Computed values

| compound | symmetry | measured | functional | remark | top optical phonon [cm-1] |
|---|---|---|---|---|---|
| anatase TiO2 | I41/amd | highest zone-centre phonon = 639 cm⁻¹ (anatase, powder, Raman) | LDA | without LO-TO splitting | 643 |
| Ta2Nb2VN5 | Imm2 | - | PET-OMAD-S (machine-learned potential) | without LO-TO splitting | 631 |
| CeB6 | Pm-3m | highest zone-centre phonon = 1271 cm⁻¹ (single crystal, 300 K, Raman scattering) | GGA-PBE | without LO-TO splitting | 1302 |
| Y2PdCdSn4 | P4/mmm | - | PET-OMat-S (machine-learned potential) | without LO-TO splitting | 187 |